Ti$_{2}$CoIn(100) (C2/m, no. 12), t$_{film}$ = 18.5 Å; r²SCAN; work function: 2.94 eV
TaWMo, (100) slab, approx. thickness 13 Å, Nb instead of the outermost Mo; PBEsol; work function: 4.18 eV
Mg$_{2}$Sc$_{2}$Pt$_{3}$(10$\bar{1}$1) (R$\bar{3}$m, no. 166), t$_{film}$ = 11.6 Å; HISS; work function: 2.96 eV
TiNbVIr(110) (F$\bar{4}$3m, no. 216), t$_{film}$ = 8.7 Å; LDA; work function: 4.17 eV
Hf$_{2}$VPt(110) (P4/mmm, no. 123), t$_{film}$ = 6.9 Å; r²SCAN; work function: 4.05 eV
FeSi2 (P4/mmm), (101) surface, 7.1 Å film; r²SCAN; work function: 4.61 eV [experiment: FeSi2 (Cmce): work function = 4.7 eV (film, ultraviolet photoelectron spectroscopy)]
PdNi$_{2}$Sn$_{4}$(001) (C2/m, no. 12), t$_{film}$ = 15.2 Å; HSE06; work function: 4.35 eV
Co2Cu2Al (I4/mmm), (001) surface, 14.2 Å film; PBEsol; work function: 4.60 eV
Ba$_{2}$Sc$_{2}$Sb$_{2}$P(100) (I4/mmm, no. 139), t$_{film}$ = 12.3 Å; PBEsol; work function: 2.91 eV
Au$_{3}$GaSn(001) (P2$_{1}$/m, no. 11), t$_{film}$ = 8.6 Å; HSE06; work function: 4.43 eV
CaAgGe$_{2}$(010) (P2$_{1}$/m, no. 11), t$_{film}$ = 4.2 Å; LDA; work function: 4.26 eV
MoRu$_{2}$, (0001) slab, approx. thickness 13 Å, Ni instead of the outermost Ru; HSE06; work function: 4.01 eV